DFT results

According to EAM (force field), Fe in Fm$\bar{3}$m ((001) in-plane biaxial strain of +1.6%) has an average volume per atom of 11.8 Å^3/atom. In experiments on unstrained Fe (Im-3m), the volume is 11.78 Å³/atom (298 K, diffraction). According to CHGNet 0.3.0 (machine-learned potential), Sn$_{2}$GeTe$_{3}$ in P$\bar{3}$m1 (+3.6% [1$\bar{1}$00]/[11$\bar{2}$0] shear strain) has a strain energy of 0.370 meV atom⁻¹ and a τ$_{shear}$ of 0.089 GPa. At the GGA-PBEsol level, Ge3Si3N8 in R3 shows a Voigt–Reuss–Hill shear modulus of 121.1 GPa, a Hill-averaged Young's modulus of 308.9 GPa, an elastic constant C$_{11}$ of 423.6 GPa, an elastic constant C$_{12}$ of 144.9 GPa and an elastic constant C$_{13}$ of 114.4 GPa. At the GGA-PBE level, GaAuTe$_{2}$ in R3m shows a ρ of 6.801 g/cm³, a mean nearest-neighbor separation of 2.697 Å, a unit-cell parameter a of 4.525 Å, a c lattice constant of 21.55 Å and an average Ga-site bond length (4 nearest neighbors) of 2.775 Å. According to GGA-PBEsol, PbSiCSn in Pmm2 (using the GeSiCSn cell parameters) has a N(E) within ~0.2 eV of E$_{F}$ of 0.258 states/eV per atom. According to r²SCAN, cubic WO$_{3}$ has an average volume per atom of 13.8 Å^3/atom. Experimentally, WO3 (P21/c) has a volume of 13.24 Å³/atom (diffraction). According to GGA-PBEsol, Au$_{3}$Ag$_{2}$Pt in P4mm (remark: doubtful: it includes the strain energy of another functional's geometry) has a formation energy per atom of 0.01 eV/atom. According to GGA-PBE, MoWGe$_{2}$Si$_{2}$ in Amm2 (+1% (001) biaxial strain, out-of-plane dimension fixed) (remark: doubtful) has a N(E) within ~0.2 eV of E$_{F}$ of 0.154 states/eV per atom. According to LDA, ZnAc$_{2}$Ge in Fm$\bar{3}$m has a N(E) within ~0.2 eV of E$_{F}$ of 0.877 states/eV per atom and a mean Fermi speed of 3.775 10⁵ m/s. At the PET-OMat-S (machine-learned potential) level, ScAlN2 in C2/m shows a formation energy per atom of -1.51 eV/atom. According to GGA-PBEsol, TiAl3-type Pd$_{3}$V (using the TaPd$_{3}$ cell parameters) has a magnetization M of 0.16 μB/atom. At the LDA level, Mn$_{3}$MoO$_{8}$ in P2/m shows a N(E) within ~0.4 eV of E$_{F}$ of 0.363 states/eV per atom, a spin polarization around the Fermi energy of -1.31 % and a largest single-site spin moment (m$_{max}$) of 2.800 μB. According to LDA, 1T-TiTe2 in P-3m1 (+2% biaxial strain in the (0001) plane) (remark: without LO-TO splitting) has a highest Γ-point phonon frequency of 271 cm⁻¹. At the RPBE level, RuZr$_{3}$N$_{4}$ in P$\bar{6}$m2 shows a calculated energy band gap of 0.00 eV. According to LDA, Hf$_{7}$ZrSi$_{8}$ in Pmmm (using the ZrTi$_{7}$Si$_{8}$ cell parameters) has a N(E) within ~0.4 eV of E$_{F}$ of 0.381 states/eV per atom. According to GGA-PBE, Ag$_{5}$NBr$_{2}$ in R$\bar{3}$m has a N(E) within ~0.2 eV of E$_{F}$ of 0.208 states/eV per atom. At the LDA level, PbHgSe2 in P3m1 shows a calculated minimum direct energy gap of 0.497 eV. According to AM05, ZnBe$_{3}$O$_{3}$S in Pm (remark: doubtful) has a Voigt–Reuss–Hill shear modulus of 66.67 GPa and a Hill-averaged Young's modulus of 171.9 GPa. At the r²SCAN level, TaN in P6$_{3}$mc shows a N(E) within ~0.2 eV of E$_{F}$ of 0.184 states/eV per atom, a mean Fermi speed of 2.756 10⁵ m/s, a Voigt–Reuss–Hill shear modulus of 78.90 GPa, a Hill-averaged Young's modulus of 215.2 GPa, an elastic constant C$_{11}$ of 345.6 GPa and an elastic constant C$_{12}$ of 173.0 GPa. Experiment gives TaN (hexagonal) a Young's modulus of 590 GPa. According to PET-MAD-S 1.6 (machine-learned potential), InGaN2 in P3m1 (+1.5% biaxial strain in the (10-10) plane) has a lowest zone-centre optic mode frequency (negative when imaginary) of 110.6 cm⁻¹. According to LDA, bcc Mo has a N(E) within ~0.2 eV of E$_{F}$ of 0.627 states/eV per atom, a mean Fermi speed of 8.047 10⁵ m/s, a Voigt–Reuss–Hill shear modulus of 126.2 GPa, a Hill-averaged Young's modulus of 330.8 GPa, an elastic constant C$_{11}$ of 508.2 GPa and an elastic constant C$_{12}$ of 182.9 GPa. As measured, it has a shear modulus of 122 GPa (bcc), a Young's modulus of 325 GPa (293 K), a C11 of 441 GPa (bcc, single crystal, 300 K, adiabatic) and a C12 of 176 GPa (bcc). According to PBE+U, FeBaPO$_{5}$ in C2 has a formation energy per atom of -2.68 eV/atom. According to revPBE, HfTi$_{2}$CN$_{2}$ in I4mm has a calculated energy band gap of 0.00 eV. At the GGA-PBE level, MoNb$_{3}$Si$_{8}$ in P2/m shows an average volume per atom of 14.5 Å^3/atom.